* IrTe₂ in P-3m1, nanosheet, 2 monolayers: PBE+D3(BJ) workfunction 4.8 eV; vs experiment: IrTe2 (P-3m1): work function = 5.3 eV (single crystal, (001) face, 298 K, photoemission secondary-electron edge)
* Al₂As₂GaP in P3m1, neutral missing As atom (v_As) (next to 4 Al), 24-atom supercell, +1.5% in-plane biaxial strain, (0001)-oriented in the ordered crystal's frame: r2SCAN (remark: doubtful: the moment doesn't fit the electron count, so bands are partly filled on this k-mesh) total magnetic moment per cell 0.778 Bohr magnetons, maximum local spin moment 0.054 Bohr magnetons
* BiIn, slab cut parallel to the (110) plane, approximately 10 Å thick: PW91 conduction band minimum below the vacuum level 4.0 eV
* orthorhombic AgAlO₂(010) surface, 3.4 Å thick: PBE calculated energy band gap 1.6 eV; vs experiment: AgAlO2 (Pna21): optical gap = 2.8 eV (give or take 0.1, at an unstated temperature, by diffuse reflectance, on a powder)
* zircon-type O₄PSc in I4₁/amd: PBE calculated energy band gap 4.7 eV; vs experiment: optical gap = 7.0 eV (single crystal, excitonic)
* MgO₄Zn₃ in R3m, neutral antisite Mg on the Zn sublattice (Mg_Zn) (site 1 of 3), 32 atoms per supercell: PBE average outward displacement of the defect's nearest neighbors -0.018 Å, maximum displacement of a host atom from its unrelaxed position 0.034 Å
* O₈SiSnZn₄ in F-43m: r2SCAN+D3(BJ)-ATM volume 11 Å³ per atom
* CNNbTa in P3m1: PET-OMAD-S (machine-learned potential) (remark: without LO-TO splitting) maximum zone-center phonon frequency (no LO-TO splitting) 747 1/cm
* Al₂C₄Mo₃Ti₃ in P3m1: MACE-MPA-0 (machine-learned potential) B_0 171 GPa
* Fe3Co in Immm: r2SCAN total magnetic moment per atom 2.4 Bohr magnetons per atom; vs experiment: Fe3Co (phase not stated): saturation moment per atom = 2.5 μB (approximate peak value of Fe-Co alloys near this composition)
* perovskite CrO₃Y(100) surface, 11.1 Å thick: PBEsol (remark: not the ground state) total magnetic moment per atom 0.6 Bohr magnetons per atom
* In2SeS in P-3m1, neutral Se vacancy, 32-atom cell, from the pure elements: PBE+D3(BJ) formation energy 2.1 eV